| Formula | Space group | System | Theory | ΔEf [eV per atom] | experiment |
|---|---|---|---|---|---|
| Li2MoO3(TeO3) | P21/c | - | r²SCAN | -1.9 | - |
| luberoite (Pt₅Se₄) | - | with r2SCAN cell and atomic positions | RPA | -0.3 | formation enthalpy = -63.4 kcal/mol (298 K) |
| spinel CdCr₂S₄ | - | - | r²SCAN | -1.0 | - |
| Li₃BO₃ | P2₁/c | - | HSEsol | -2.4 | - |
| skutterudite CeRu₄P₁₂ | - | - | MS2 | -0.7 | - |
| defect chalcopyrite ZnGa2Se4 | I-4 | - | rev-vdW-DF2 | -0.6 | - |
| RbOs₂O₆ | Fd3̄m | - | PBE+D3 | -1.2 | - |
| KSb | P2₁/c | - | optB88-vdW | -0.5 | formation enthalpy = -83 kJ/mol (298 K, thermochemical tables) |
| cubic Laves phase LuAl₂ | - | - | GGA-PBE | -0.5 | - |
| RuIn₃ | P4₂/mnm | - | optB88-vdW | -0.1 | - |
| CeIr₂ | Fd3̄m | - | BEEF-vdW | -0.8 | - |
| Ba₃Dy₂P₄S₁₆ | Pbcn | - | vdW-DF2 | -1.3 | - |